DFT results

* hexagonal V3Ta2Si [P6_3/mmc]: DFT (r2SCAN) compression modulus 206 GPa
* Mg2HgTe3 [Imm2], temperature: 300: DFT (r2SCAN) c-axis κ_lat at room temperature from first-principles Boltzmann transport (r²SCAN) 1.65 W/m-K
* rhombohedral Sr6YScB6O18 [R-3]: DFT (r2SCAN) magnetization M 0.00 μ_B/atom
* hexagonal FeDy6Te2 [P-62m]: r²SCAN+rVV10 cell volume per atom 26.2 A^3/atom [observed: volume = 26.18 Å³/atom (diffraction)]